crystal, space group, system, experimental value, method, cell volume per atom [Å3/atom]
trigonal ScRbS2O8, #164, -, -, r²SCAN+D3(BJ)-ATM, 16
cubic IrRbAgKH6, #216, -, -, LDA, 13
rhombohedral In2B3As2Sb3, #160, -, -, r²SCAN+SOC, 22
cubic Ag3PoF, #221, -, -, GGA-PBEsol, 20
monoclinic Nb3CN2, #8, -, -, SOGGA11, 11
rhombohedral Ga5InNP4As, #146, -, -, GFN1-xTB (tight binding), 21
hexagonal Nb4B2SnSb, #187, -, -, WC, 16
monoclinic MgLiCsTe2, #12, -, -, r²SCAN+rVV10, 34
cubic NiAu, #221, -, -, PET-OMat-S (machine-learned potential), 14
cubic NbAlO4, #216, -, -, r²SCAN, 24
TaNbAsP, Pc, -, -, PET-OMAD-S (machine-learned potential), 16
Zr2SnPtSe8, P3m1, +1% biaxial strain in the (0001) plane, -, HSE06+D3(BJ), 23
cubic Cu4AuHf, #216, at 2 GPa, -, r²SCAN, 13
tetragonal Pt5Ag, #123, -, -, HSE06, 15
cubic MgTe, #216, +1.6% uniaxial strain along [001], unstrained MgTe (P63mc): volume 33.00 Å³/atom (diffraction), r²SCAN, 34
orthorhombic In2Cu2Au2PtPd, #21, -, -, HISS, 16
rhombohedral ordered Si0.5Ge0.5, #146, at 2.5 GPa, -, BLYP, 21
rhombohedral Hf5Si, #155, -, -, OFR2, 20
triclinic Mg4SrAsP7, #1, -, -, PET-OMAD-S (machine-learned potential), 20
CdHg3TeSe3, Cm, -, -, Stillinger-Weber (force field), 29
orthorhombic Cr3TiW2, #38, -, -, r²SCAN, 14
hexagonal CuAg, #194, -, -, GGA-PBEsol, 16
monoclinic CoCa3C4, #12, -, -, HSE06, 15
In2GaF5, I4mm, -1% uniaxial strain along [110], -, rVV10, 20
orthorhombic ordered AlP0.5Sb0.5, #26, +2.4% uniaxial strain along [001], -, MACE-MPA-0 (machine-learned potential), 25
tetragonal NbCsNa2O4, #121, -, -, HSE06, 18
tetragonal Pt3Mo, #123, -, -, GGA-PBEsol, 15
gamma-PbCsI3, #62, -, "volume 44.39 Å³/atom (293 K, diffraction)", HSE06, 48
PdPtAgZn, I4/mmm, -, -, N12, 15
CsBi2F7, Cmmm, +0.75% uniaxial strain along [001], -, GGA-PBEsol, 20
rhombohedral Al5N2PAs2, #160, -, -, GGA-PBEsol, 17
rhombohedral TlRb2NaF6, #148, -, -, GGA-PBEsol, 17